Calculated properties

When TiC (Fm-3m) is measured, the volume is 10.13 Å³/atom (diffraction). Calculations on hexagonal TiC (space group P-6m2, No. 187) with HSE06 yield a volume of 10.6 Å³/atom.
In the lab, Ca2NiN2 (I4/mmm) shows a volume of 15.56 Å³/atom (297 K, diffraction). Calculations on tetragonal Ca2NiN2 (space group I4/mmm, No. 139) with r²SCAN yield a volume of 15.4 Å³/atom.